Compound  Space group  Case  Theory  Remark  Result  measured
MgMoSe$_{4}$  #13  -  DFT (PBEsol)  -  bulk modulus B 53 GPa  -
HTeTl  #2  (100) in-plane biaxial strain of +1.6%, no out-of-plane cell relaxation  rVV10  doubtful: the result may have an error that comes from the set-up or the analysis  lowest optical-branch frequency at the BZ center (negative for an imaginary mode) -94.35 cm^-1  -
CdNi$_{2}$Zr  #123  -  TPSS  -  D(E) averaged from about 0.2 eV below to about 0.2 eV above E$_{F}$ 0.713 states/eV per atom; mean Fermi velocity ⟨v$_{F}$⟩ 3.868 10⁵ m/s  -
Hf$_{2}$SSe$_{5}$Zr  #156  -  rVV10  -  average volume per atom 25.3 Å³ per atom  -
AlFe$_{2}$Sc$_{2}$  #71  -  DFT (PBEsol)  -  average volume per atom 15.6 Å³ per atom  -
Ge2Si2C  R3m  +2.4% biaxial strain in the (0001) plane, other dimensions held  GFN1-xTB (tight binding)  -  D(E) averaged from about 0.2 eV below to about 0.2 eV above E$_{F}$ 0.050 states/eV per atom; elastic strain energy 13.13 meV atom⁻¹; ⟨σ$_{∥}$⟩ (tension positive) 4.554 GPa  -
SiAs  I4mm  -  DFT-LDA  -  average volume per atom 17.9 Å³ per atom  -
ordered In0.5Ga0.25Al0.25P  Pm, no. 6  -3% uniaxial strain along [010], other dimensions held  r2SCAN meta-GGA  -  elastic strain energy 9.401 meV atom⁻¹; stress along the uniaxial loading direction (positive for tension) -4.465 GPa  -
As$_{5}$Ga$_{6}$InSb$_{2}$  #44  +1% (001) biaxial strain  HSEsol  -  theoretical E$_{gap}$ 0.55 eV  -
P$_{4}$Sn$_{3}$  #215  -  DFT (PBEsol)  -  conduction-band effective mass 0.28 mₑ  -
Br$_{2}$ClFrMn  #63  -  vdW-DF-cx+U+SOC  not the ground state  highest spin moment of any atom 4.590 μ_B; largest single-atom μ$_{orb}$ (magnitude) 0.004 μ_B  -
CaF$_{6}$Mn  #148  +0.5% (0001) biaxial strain  SevenNet-l3i5 (machine-learned potential)  -  elastic strain energy -0.001 meV atom⁻¹; ⟨σ$_{∥}$⟩ (tension positive) 0.004 GPa  -
C$_{2}$Lu$_{4}$SSe  #187  -  PET-OMAD-S (machine-learned potential)  -  enthalpy of formation -1.17 eV per atom  -
BrCaCl$_{5}$MgTl$_{2}$  #1  -  r2SCAN meta-GGA  doubtful  conduction-band effective mass 0.47 mₑ  -
CoFeSiTi  #216  +1.5% (001) biaxial strain  r2SCAN meta-GGA  -  lowest optical-branch frequency at the BZ center (negative for an imaginary mode) 239.9 cm^-1  -
Sc6AgAuIn4  I4/mmm  -  PET-MAD-S 1.6 (machine-learned potential)  -  lowest optical-branch frequency at the BZ center (negative for an imaginary mode) 50.55 cm^-1  -
MoO$_{6}$TaV$_{2}$  #146  external pressure of 7.5 GPa  DFT (PBEsol)  doubtful: it relaxed to a cell whose proportions differ from the given one's by over 8%  total magnetic moment per atom 0.30 μB per atom  -
Cd$_{2}$O$_{6}$SbY  #146  [0001], [11$\bar{2}$0] shear strain component = +1.5%  MGGAC  -  theoretical E$_{gap}$ 2.83 eV  -
Al$_{2}$Au$_{2}$SSe$_{3}$  #5  -  DFT (PBEsol)  -  lowest optical-branch frequency at the BZ center (negative for an imaginary mode) 35.55 cm^-1; ⟨ε$_{∞}$⟩ 8.635; direction-averaged n(0) 2.939  -
Ru2W3C2N3  P-6m2  on the lattice of Nb2W3C2N3  r2SCAN meta-GGA  -  theoretical E$_{gap}$ 0.00 eV  -
SnSe$_{2}$ (tin(IV) selenide)  #205  -  HISS  doubtful  theoretical E$_{gap}$ 0.54 eV  SnSe2 (trigonal, P-3m1): band gap 0.97 eV (indirect)
SnGe5C2  R3m  -0.75% biaxial strain in the (0001) plane  r2SCAN meta-GGA  -  a-axis lattice constant 3.705 angstrom; unit-cell edge length c 37.36 angstrom; density ρ 5.674 g cm⁻³; average nearest-neighbor distance ⟨d$_{NN}$⟩ 2.125 angstrom; shortest C–neighbor distance in the first coordination shell 1.540 angstrom; longest C–neighbour distance in the first coordination sphere 1.540 angstrom  -
InSiTe3  P-31m  +2.4% biaxial strain in the (0001) plane, other dimensions held  HSE06+D3  -  theoretical lowest direct bandgap 1.319 eV; elastic strain energy 10.91 meV atom⁻¹; ⟨σ$_{∥}$⟩ (tension positive) 2.215 GPa  -
Cu3AsS4  I-42m  +2% uniaxial strain along [100]  DFT (PBEsol)  -  D(E) averaged from about 0.2 eV below to about 0.2 eV above E$_{F}$ 0.192 states/eV per atom; elastic strain energy 1.319 meV atom⁻¹; stress along the uniaxial loading direction (positive for tension) 1.193 GPa  -
Li2GeSe3  Imm2  -1% biaxial strain in the (001) plane  HSE06 hybrid DFT  -  theoretical lowest direct bandgap 1.618 eV; elastic strain energy 0.755 meV atom⁻¹; ⟨σ$_{∥}$⟩ (tension positive) -0.519 GPa  -
S$_{8}$Sc$_{3}$Y  #1  -  r2SCAN meta-GGA  -  average volume per atom 20.5 Å³ per atom  -
Ba2In2O5  Ima2  -1.2% uniaxial strain along [100]  DFT (PBEsol)  -  average volume per atom 16.7 Å³ per atom  unstrained Ba2In2O5 (Ima2): volume 16.97 Å³/atom (diffraction)
TiPt5P  P4/mmm  -  DFT (PBEsol)  -  lowest optical-branch frequency at the BZ center (negative for an imaginary mode) 72.13 cm^-1; 300 K lattice-scattering resistivity in the basal plane 53.18 μΩ cm; phonon contribution to the c-axis resistivity at 300 K 86.80 μΩ cm; electron-phonon coupling strength λ 0.385; electronic MFP λ$_{e}$ (T = 300 K) 3.671 nm  -
rock-salt lutetium monoselenide  -  -  r2SCAN+SOC  -  D(E) averaged from about 0.4 eV below to about 0.4 eV above E$_{F}$ 0.431 states/eV per atom  -
ScTaO$_{4}$ (scandium orthotantalate)  #12  -  r2SCAN+D3(BJ)-ATM  -  theoretical lowest direct bandgap 4.704 eV  -
C$_{2}$CrN$_{4}$Nb$_{4}$V  #8  -  DFT (PBEsol)  -  enthalpy of formation -0.82 eV per atom  -
Ag$_{3}$Ga  #221  -  r2SCAN meta-GGA  doubtful  mean Fermi velocity ⟨v$_{F}$⟩ 12.00 10⁵ m/s  -